First-principles data

Within HSE06, a neutral platinum vacancy defect in Nb<sub>6</sub>VPt (I4/mmm) (32-atom cell, from the pure elements) (remark: doubtful: it includes the strain energy of another functional's geometry) is found to have a defect formation energy of 4.69 eV. Within r2SCAN, LaCoIr (Imma) is found to have a mean density of states in a window of roughly ±0.4 eV centred on E<sub>F</sub> of 1.089 states/eV per atom. A neutral barium vacancy defect in BaMgZn<sub>2</sub>Ga<sub>2</sub> (P-3m1) (24-atom cell) was studied in r2SCAN, where its mean density of states in a window of roughly ±0.4 eV centred on E<sub>F</sub> equals 0.389 states/eV per atom. A neutral tungsten-on-molybdenum antisite defect (site 1 of 2) in TaWMo<sub>2</sub>N<sub>4</sub> (C2) (24-atom cell, from the pure elements) was studied in HSE06 (remark: doubtful: it includes the strain energy of another functional's geometry), where its defect formation energy equals 0.46 eV. Within HISS, a neutral yttrium vacancy defect (14-fold site) in Y<sub>6</sub>FeIn<sub>2</sub> (P-62m) (27-atom cell) is found to have a mean density of states in a window of roughly ±0.4 eV centred on E<sub>F</sub> of 0.563 states/eV per atom, a near-E<sub>F</sub> spin polarization of 10.59 %, a net spin magnetic moment per cell of 5.699 Bohr magnetons and a highest spin magnetic moment among all atomic sites of 2.794 Bohr magnetons. Within r2SCAN, a neutral gallium-on-nitrogen antisite defect (site 2 of 7) in Ga<sub>6</sub>AlN<sub>7</sub> (Cm) (28-atom cell) (remark: doubtful: the moment doesn't fit the electron count, so bands are partly filled on this k-mesh) is found to have a net spin magnetic moment per cell of 1.5 Bohr magnetons and a highest spin magnetic moment among all atomic sites of 0.247 Bohr magnetons. Within HSE06+D3(BJ), substitutional scandium on the hafnium site in hafnium trisulphide (HfS<sub>3</sub>) (P2<sub>1</sub>/m) (1 in 8) is found to have a theoretical maximum gap around the Fermi energy of 1.801 eV and a theoretical energy separation between the highest filled and lowest empty states of 0.000 eV. Experiment gives undoped HfS3 (ZrSe3 type, P21/m) an optical gap of 1.95 eV (diffuse reflectance spectroscopy). The (010) facet of calcium monoaluminate (CaAl<sub>2</sub>O<sub>4</sub>) (P2<sub>1</sub>/m) (5.7 Å film) was studied in HSE06, where its mean nearest-neighbor separation equals 1.924 angstrom, its separation of the film's two opposite outermost atomic planes equals 3.930 angstrom and its shortest interatomic distance equals 1.804 angstrom. A neutral bismuth vacancy defect in Ca<sub>2</sub>GaBi<sub>4</sub> (I4/mmm) (28-atom cell) was studied in PBEsol, where its mean density of states in a window of roughly ±0.4 eV centred on E<sub>F</sub> equals 0.406 states/eV per atom. RaS<sub>2</sub> (010) (C2/c) (7.2 Å film) was studied in HSE12s, where its VBM depth below vacuum equals 3.97 eV. ordered V<sub>3</sub>Te<sub>0.5</sub>Se<sub>0.5</sub> (Pm-3) was studied in r²SCAN-L, where its formation energy equals -0.14 eV per atom. Within r2SCAN, substitutional antimony on the sulfur site in ordered ZnS<sub>0.25</sub>Se<sub>0.75</sub> (P-43m) (1 in 4) is found to have a unit-cell parameter a of 5.639 angstrom, an average distance from the dopant site to its 4 nearest neighbors of 2.559 angstrom and a per-atom volume change ΔV/V<sub>0</sub> of 2.344 %. Substitutional hafnium on the lanthanum site (site 2 of 5) in MgLa<sub>12</sub>In<sub>3</sub> (P4/mmm) (8.33% Hf) was studied in r2SCAN, where its unit-cell parameter a equals 5.074 angstrom, its unit-cell edge length c equals 19.91 angstrom, its average distance from the dopant site to its 12 nearest neighbors equals 3.465 angstrom and its per-atom volume change ΔV/V<sub>0</sub> equals -2.780 %. NiCu<sub>5</sub> (010) (Amm2) (3.8 Å film) was studied in r2SCAN, where its mean nearest-neighbor separation equals 2.410 angstrom, its separation of the film's two opposite outermost atomic planes equals 2.421 angstrom and its shortest interatomic distance equals 2.244 angstrom. The neutral hydrogen interstitial in ordered Si<sub>0.5</sub>Ge<sub>0.5</sub> (R3) (48-atom cell, Si-rich) was studied in PBEsol (remark: doubtful), where its defect formation energy equals 1.00 eV. The (0001) facet of cobalt metal (Co) (P6/mmm) (8.0 Å film) was studied in LDA (remark: doubtful: it includes the strain energy of another functional's geometry), where its surface formation energy equals 2.88 J m⁻². As measured, Co (phase not stated) has a mean surface energy of 2.282 J/m² (high temperature, printed temperature unit doubtful). The (001) facet of diindium selenide (In<sub>2</sub>Se) (Cmcm) (12.0 Å film) was studied in PBEsol, where its surface formation energy equals 0.25 J m⁻². ordered Cd<sub>0.8</sub>Zn<sub>0.2</sub>O (11-20) (R3m) (7.0 Å film) was studied in vdW-DF-C09, where its theoretical direct band gap equals 0.802 eV. As measured, Cd0.8Zn0.2O (alloy, Fm-3m) has an optical gap of 2.52 eV (film, Optical gap). Substitutional phosphorus on the tellurium site (site 1 of 4) in ordered In<sub>0.875</sub>Ga<sub>0.125</sub>Te<sub>0.5</sub>Se<sub>0.5</sub> (Pm) (1 in 8) was studied in r²SCAN+D3(BJ), where its unit-cell parameter a equals 7.172 angstrom, its length of lattice vector b equals 4.147 angstrom, its unit-cell edge length c equals 16.88 angstrom, its average distance from the dopant site to its 3 nearest neighbors equals 2.501 angstrom and its per-atom volume change ΔV/V<sub>0</sub> equals -2.476 %. Within LDA, S incorporated on the Cl sublattice (SCl) in PbN3Cl (No. 11) (sublattice concentration 1/6) (remark: doubtful: the moment doesn't fit the electron count, so bands are partly filled on this k-mesh) is found to have a theoretical maximum gap around the Fermi energy of 2.523 eV and a theoretical energy separation between the highest filled and lowest empty states of 0.000 eV. SrAuAl<sub>4</sub>Ge<sub>2</sub> (R-3m) was studied in r2SCAN, where its unit-cell parameter a equals 4.211 angstrom and its unit-cell edge length c equals 33.08 angstrom. Rb<sub>2</sub>KOCl (100) (Cmcm) (8.2 Å film) was studied in r2SCAN, where its theoretical energy gap equals 0.71 eV. Within PBEsol, the (11-20) surface of RaWF6 (R-3m) (3.8 Å film) is found to have a surface formation energy of 0.22 J m⁻². Within PET-OMat-S (machine-learned potential), Hf<sub>2</sub>IrPd (Cmcm) is found to have a frequency of the lowest Γ-point optical mode (negative values denote imaginary frequencies) of 56.20 cm^-1. Within HSE06, Li<sub>4</sub>Sr<sub>3</sub>Ge<sub>2</sub>N<sub>6</sub> (C2/m) is found to have a unit-cell parameter a of 6.120 angstrom, a length of lattice vector b of 10.00 angstrom and a unit-cell edge length c of 6.293 angstrom. Measurements on it find a = 6.14, b = 10.021, c = 6.313 Å (single crystal, on the paper's own axes). Within r²SCAN+rVV10, the neutral oxygen interstitial in Mg<sub>2</sub>WRh<sub>3</sub> (P4/mmm) (24-atom cell, from the pure elements) (remark: doubtful: it includes the strain energy of another functional's geometry) is found to have a defect formation energy of -2.44 eV. Within PBEsol+DMFT, MoMnFeGa (F-43m) is found to have a largest long-lived d-shell local moment in the paramagnetic state of 0.149 Bohr magnetons, a largest instantaneous d-shell magnetic moment of 1.900 Bohr magnetons and a quasiparticle mass enhancement of 1.280. Within mBEEF, ordered Ga<sub>0.75</sub>Al<sub>0.25</sub>P<sub>0.5</sub>Sb<sub>0.5</sub> (P3m1) is found to have a mean density of states in a window of roughly ±0.4 eV centred on E<sub>F</sub> of 0.040 states/eV per atom. LiBa<sub>5</sub>Nb<sub>4</sub>O<sub>15</sub> (R-3m) was studied in SevenNet-0 (machine-learned potential), where its formation energy equals -2.85 eV per atom. Within r²SCAN-L, Cu<sub>2</sub>HgSnSe<sub>2</sub>Te<sub>2</sub> (C2) is found to have a mean density of states in a window of roughly ±0.4 eV centred on E<sub>F</sub> of 0.140 states/eV per atom. CsMgZn3P3 (Pmm2) was studied in SevenNet-l3i5 (machine-learned potential), where its mean atomic volume equals 22.7 A^3/atom. Within LDA, ZnAlAsS (11-20) (R3m) (3.9 Å film) is found to have a theoretical energy gap of 2.69 eV.